Calculated properties

Within r2SCAN+D3(BJ), C8H18N4O6 in P21/c (at 2 GPa) is found to have a volume of 7.3 Å³ per atom. In the lab, C8H18N4O6 (P21/c) at ambient pressure shows a volume of 9.10 Å³/atom (300 K, diffraction).
Mo2TiCrN4 in Imma was studied in SevenNet-l3i5 (machine-learned potential), where its energy of formation equals -0.60 eV per atom.
Within rVV10, CdAt2 in R-3m is found to have a mean electron mass of 0.10 electron masses.
Within GGA-PBEsol, NiV2MoO6 in R3 (remark: not the ground state) is found to have a density of 6.086 g/cm³, a mean distance to the nearest neighbour of 1.938 Å, a lattice constant a of 4.814 Å, a lattice constant c of 14.38 Å and a mean distance from the Ni site to its 6 nearest neighbours of 2.020 Å.
Within GGA-PBEsol, CsNaPdSi2 in P-6m2 (remark: without LO-TO splitting) is found to have a top optical phonon of 663 cm⁻¹.
CdGa4P4Se in Cm was studied in HSE06, where its lattice constant a equals 6.781 Å, its lattice constant b equals 3.914 Å, its lattice constant c equals 16.57 Å, its density equals 4.530 g/cm³, its mean distance to the nearest neighbour equals 2.397 Å and its β of the conventional cell equals 97.85 °.
Mg2Ta2Sc in I4/mmm was studied in HSE06 (remark: doubtful: it includes the strain energy of another functional's geometry), where its energy of formation equals 0.20 eV per atom.
Within MACE-MPA-0 (machine-learned potential), ordered Mg2Hf0.5Ti0.5O4 in P-1 is found to have an energy of formation of -3.03 eV per atom.